Simulation summary

RhPt3 [Pmmm, #47] by r²SCAN-L → heat of formation 0.00 eV per atom
Ta2Nb3W [Cm, #8] by PET-MAD-S 1.6 (machine-learned potential) → heat of formation -0.01 eV per atom
NaLiSrSiO4 [I-4, #82] by MACE-MPA-0 (machine-learned potential) → heat of formation -2.70 eV per atom
ErWO4 [Cmmm, #65] by GGA-PBEsol → heat of formation -2.62 eV per atom
RuPtGaGe [F-43m, #216] by r2SCAN meta-GGA → heat of formation -0.18 eV per atom
AlB2-type MnB2 [P6/mmm] by GGA-PBEsol → heat of formation -0.35 eV per atom [experiment: formation enthalpy -63.3 kJ/mol (298 K, solution calorimetry)]
CaZn3O4 [R-3m] by r2SCAN meta-GGA → heat of formation -1.93 eV per atom
Mo2MnVPt4 [Cmmm, #65] by GGA-PBEsol → heat of formation -0.36 eV per atom